Computed values

Crystal & Symmetry & System & Functional & Remark & Result & lab value \\
\hline
CdS & P6$_3$mc & - & HSE06 & - & theoretical band gap 2.12 eV & CdS (phase not stated): band gap 2.42 eV (direct, bulk) \\
Hf$_3$Zr$_3$GaBi$_2$ & P-62m & (11-20) in-plane biaxial strain of +3% & MACE-MPA-0 (machine-learned potential) & - & volume 23.1 Å³/atom & - \\
FeTeMoO$_6$ & P2$_1$2$_1$2 & - & rVV10 & not the ground state & formation energy -1.57 eV/atom & - \\
NiSi$_2$ & Fm-3m & (001) in-plane biaxial strain of +1.5% & GFN1-xTB (tight binding) & - & volume 15.0 Å³/atom & unstrained NiSi2 (Fm-3m): volume 13.17 Å³/atom (diffraction) \\
TiNi$_7$ & P-6m2 & - & LDA & - & spin polarisation near the Fermi level -31.90 %; largest spin moment on one atom 0.226 μB & - \\
La$_2$SiBr$_2$ & R-3m & - & r²SCAN+D3(BJ) & - & mean electron effective mass 0.41 m_e & - \\
chalcopyrite ZnGeP2 & I-42d & +3% uniaxial strain along [110], other dimensions held & HSE06 & - & mean distance to the nearest neighbour 2.353 Å; shortest distance from Zn to its first shell of neighbours 2.393 Å; longest distance from Zn to its first shell of neighbours 2.424 Å & - \\
MnPd$_5$ & Amm2 & -0.75% uniaxial deformation along [100] & PBEsol & - & volume 14.4 Å³/atom & - \\
TiPt$_2$Se$_5$Te & P3m1 & - & r²SCAN+SOC & - & density of states within about 0.2 eV of the Fermi level 0.210 states/eV per atom & - \\
CoRh$_3$Bi$_4$P$_4$ & P1 & - & MACE-MPA-0 (machine-learned potential) & - & shear modulus (Hill average) 40.88 GPa; Young's modulus (Hill average) 107.5 GPa; Poisson's ratio (Hill average) 0.315; longitudinal speed of sound in a polycrystal 4.033 km/s; transverse speed of sound in a polycrystal 2.095 km/s; elastic Debye temperature 258.4 K & - \\
Cd$_2$Hg$_3$ZnS$_6$ & Cm & at 8 GPa & r2SCAN & - & longest distance from Cd to its first shell of neighbours 2.487 Å; change in volume -10.95 % & - \\
Sc$_4$Co$_2$Sn$_5$ & C2/m & - & HSE06 & - & density of states within about 0.4 eV of the Fermi level 0.409 states/eV per atom & - \\
GeSe2 & P-3m1 & - & MS2 & doubtful: it includes the strain energy of another functional's geometry & energy relative to the P41212 structure 56.55 meV/atom & - \\
Hf$_2$Se & P6$_3$/mmc & - & HSEsol & - & theoretical band gap 0.00 eV & - \\
Sb$_2$NaTe$_4$ & P3m1 & - & r2SCAN & - & density of states within about 0.2 eV of the Fermi level 0.451 states/eV per atom & - \\
La$_2$Y$_3$LuO$_9$ & P3m1 & - & PBEsol & - & volume 14.0 Å³/atom & - \\
SrV2O5 & Pmmn & - & r2SCAN & - & bulk modulus 71 GPa & - \\
PtS & P42/m & +1.5% shear strain between [100] and [001] & r2SCAN & doubtful & hole mass (harmonic mean over directions) 0.700 m_e & - \\
MgIn$_2$SiN$_4$ & I-42m & - & PET-OMat-S (machine-learned potential) & - & volume 13.3 Å³/atom & - \\
ordered MgSe$_{0.8}$Te$_{0.2}$ & I4/m & - & HSE06 & - & volume 21.5 Å³/atom & - \\
ordered Cs$_{2.5}$K$_{0.5}$Sb & P-6m2 & - & SevenNet-0 (machine-learned potential) & - & shear modulus (Hill average) 4.75 GPa; Young's modulus (Hill average) 12.33 GPa; elastic constant C11 18.87 GPa; elastic constant C12 9.23 GPa; elastic constant C13 5.39 GPa; elastic constant C33 15.28 GPa & - \\
SiH$_3$Br & Cmc2$_1$ & - & r²SCAN+D3(BJ) & - & theoretical smallest direct gap 5.359 eV & - \\
Ta$_2$W$_3$Ti$_2$ & R-3m & - & r2SCAN & - & density of states within about 0.2 eV of the Fermi level 1.122 states/eV per atom & - \\
CuAu-ordered InGaP2 & P-4m2 & - & PBEsol & - & volume 22.6 Å³/atom & - \\
Fe$_4$Co$_3$PtB$_4$ & Amm2 & - & vdW-DF-cx & - & net magnetic moment 0.89 μB/atom & - \\
Lu$_5$Ru$_4$In & P4/mmm & in the unit cell of Sc$_5$Ru$_4$In & PET-OMat-S (machine-learned potential) & - & bulk modulus 161 GPa & - \\
K2NiF4 & I4/mmm & - & PBEsol & not the ground state & volume 14.8 Å³/atom & volume 14.99 Å³/atom (diffraction) \\
Ni$_3$Zn$_2$Sn & P-3m1 & sheared by +2.4% between the [11-20] and [0001] axes & r2SCAN & - & density of states within about 0.2 eV of the Fermi level 0.485 states/eV per atom; energy relative to the unstrained cell 0.923 meV/atom; shear stress 0.921 GPa & - \\
V$_2$Co & I4/mcm & - & r2SCAN & - & density 7.171 g/cm³; mean distance to the nearest neighbour 2.402 Å; lattice constant a 5.629 Å; lattice constant c 4.702 Å; mean distance from the V site to its 15 nearest neighbours 2.769 Å & - \\
Fe$_6$CoNi & P-6m2 & - & EAM (force field) & - & elastic constant C44 32.97 GPa; Poisson's ratio (Hill average) 0.386; longitudinal speed of sound in a polycrystal 4.524 km/s; transverse speed of sound in a polycrystal 1.947 km/s; elastic Debye temperature 289.6 K & - \\
Zr$_2$NiRu & Pmc2$_1$ & - & MACE-MPA-0 (machine-learned potential) & - & shear modulus (Hill average) 41.83 GPa; Young's modulus (Hill average) 112.8 GPa; Poisson's ratio (Hill average) 0.348; longitudinal speed of sound in a polycrystal 4.710 km/s; transverse speed of sound in a polycrystal 2.271 km/s; elastic Debye temperature 292.7 K & - \\
LaAuGa$_6$ & P4/mmm & (001) in-plane biaxial strain of +1.5% & r2SCAN & - & strain normal to the (001) plane -1.179 % & - \\